Calculated properties

HSE06 hybrid DFT run on B2AsP in Pmc21 finished: computed least direct gap = 1.77 eV, computed band gap with spin-orbit coupling = 1.47 eV
r2SCANh run on Li6ScZr2N5 in Cm finished: computed least direct gap = 1.70 eV, computed band gap with spin-orbit coupling = 1.53 eV, density = 3.68 g/cm³, energy above competing phases = 94 meV/atom
r2SCANh run on Y3Ga5O12 in Ia-3d finished: computed least direct gap = 5.22 eV, density = 5.83 g/cm³, energy above competing phases = -49 meV/atom [experiment: optical gap = 5.5 eV (295 K, absorption onset), density = 5.73 g/cm³ (garnet)]
HSE06 hybrid DFT run on Bi2Se2S in No. 62 finished: computed least direct gap = 1.44 eV, computed band gap with spin-orbit coupling = 0.91 eV